Simulation summary

At the RPBE level, Bi8 Pb1 Te24 Y7 (R3m) (remark: on (0001)) shows a PZC (RPBE) of 0.94 V and a Cdl (RPBE) of 9.5 μF/cm². At the r2SCAN meta-GGA level, Co1 Ni2 Se1 (P4/nmm) shows a D_calc of 7.29 g/cm^3, a formation energy ΔEcp relative to the most competing phases of 57 meV atom⁻¹, a crystal binding energy relative to isolated atoms of 4.27 eV per atom and a D(EF) of 0.62 per eV per atom. At the r2SCAN meta-GGA level, Ge1 Hf2 O8 Sn1 (I-42m) shows a cell volume per atom of 10.8 Å³/atom. At the r2SCAN meta-GGA level, the (10-14) surface of Al1 B2 La1 O6 (R-3) shows a valence band maximum below the vacuum level of 6.41 eV. At the r2SCAN+rVV10 level, rhombohedral sodium metaniobate (R3c) shows a bulk modulus B0 of 126 GPa. As measured, NaNbO3 (Pbcm) has a bulk modulus of 157.5 GPa (298 K). According to r2SCAN meta-GGA, Pd1 Si15 Ta48 (P1) has a heat of formation of -0.45 eV per atom. According to r2SCAN meta-GGA, Mo4 O15 Y2 (P2_1/c) has a D_calc of 3.98 g/cm^3, a formation energy ΔEcp relative to the most competing phases of -3 meV atom⁻¹ and a crystal binding energy relative to isolated atoms of 6.10 eV per atom. According to r2SCAN meta-GGA, Au1 Bi2 Pd3 Sb6 (R-3) has a D_calc of 9.48 g/cm^3, a formation energy ΔEcp relative to the most competing phases of 25 meV atom⁻¹, a crystal binding energy relative to isolated atoms of 3.20 eV per atom and a D(EF) of 0.33 per eV per atom. According to r2SCAN meta-GGA, Nb29 S4 Se6 (C2/m) has a cell volume per atom of 19.0 Å³/atom. According to r2SCAN meta-GGA, the (112) surface of Ti4AgGa7Al4 (Pmmm) has an E_surf of 1.48 J m-2. According to r2SCAN meta-GGA, Ba2Sr4Y3W6N18 (C2/m) has an E_surf for the lowest-energy termination of the most easily formed face of 0.49 J m-2 and a work function of the most stable termination of the lowest-energy surface of 0.90 eV. At the r2SCAN meta-GGA level, CoNiPt (Imm2) shows a magnetization M of 1.03 μB/atom. At the HSE06 hybrid DFT level, potassium cuprate(III) (KCuO2) (Cmcm) shows a calculated Eg of 2.98 eV. According to HSE06 hybrid DFT, lithium tetrafluoroaurate (LiAuF4) (Cmc2_1) has a calculated minimum direct band gap of 4.27 eV and a calculated band gap including spin-orbit coupling of 4.17 eV. At the r2SCAN meta-GGA level, Al3 Ge1 S1 Se1 (P3m1) shows a cell volume per atom of 23.7 Å³/atom. According to r2SCAN meta-GGA, tungsten dinitride (WN2) (P-6m2) has a cell volume per atom of 9.5 Å³/atom. Experiment gives WN2 (R-3m) a volume of 13.18 Å³/atom (diffraction). According to r2SCAN meta-GGA, Ge1 Mn2 S4 (I-4) has a bulk modulus B0 of 39 GPa. According to r2SCAN meta-GGA, B14 Cd1 Sb1 Ti8 (Pmn2_1) has a cell volume per atom of 10.0 Å³/atom. At the r2SCAN meta-GGA level, sodium tetratitanate (Na2Ti4O9) (P2_1/m) shows a D_calc of 3.34 g/cm^3, a formation energy ΔEcp relative to the most competing phases of 21 meV atom⁻¹ and a crystal binding energy relative to isolated atoms of 6.16 eV per atom. According to r2SCAN meta-GGA, Fe3 Mn2 Si3 (Cmcm) has a bulk modulus B0 of 164 GPa. According to r2SCAN+rVV10, CuZnGaSi3S3 (C2/m) has a bulk modulus B0 of 84 GPa. According to r2SCAN meta-GGA, the (112) surface of N4 Pa3 Sc1 (P4/nmm) has an E_surf of 1.84 J m-2. At the r2SCAN meta-GGA level, the (40-41) surface of N24 Ta7 Zr9 (R-3) shows an E_surf of 1.16 J m-2. At the r2SCAN meta-GGA level, the (103) surface of Ir1 P1 Tb1 (I4_1md) shows an E_surf of 1.54 J m-2. At the r2SCAN+rVV10 level, the (001) surface of Ag1 K1 Li1 Sb1 Se4 (I-4) shows an E_surf of 0.35 J m-2. At the r2SCAN meta-GGA level, Ga2 S3 Te1 Zn1 (P1) shows a heat of formation of -0.75 eV per atom. At the r2SCAN meta-GGA level, Ag1 Ba4 Cu5 (R3m) shows a cell volume per atom of 30.0 Å³/atom. At the r2SCAN+rVV10 level, As1 S3 Sm3 (R3c) shows a cell volume per atom of 22.2 Å³/atom. At the r2SCAN meta-GGA level, C2 N1 Ta1 Ti2 (P6_3/mmc) shows a rigidity modulus of 212 GPa and an elastic modulus (E) of 514 GPa. According to r2SCAN meta-GGA, Nb2 S3 (Pc) has a cell volume per atom of 18.3 Å³/atom. According to the study of a defect (r2SCAN, against HSE06's band edges), sodium in an interstitial position in reidite-type hafnium(IV) silicate has a formation energy of the defect with the Fermi level at mid-gap, under growth conditions that favour it of 4.13 eV and a Na_i formation energy (EF at midgap, elemental Na reference) of 2.95 eV. At the r2SCAN meta-GGA level, C1 Nb1 Ta1 (Pmc2_1) shows a D_calc of 11.36 g/cm^3, a formation energy ΔEcp relative to the most competing phases of 13 meV atom⁻¹, a crystal binding energy relative to isolated atoms of 7.98 eV per atom and a D(EF) of 0.19 per eV per atom.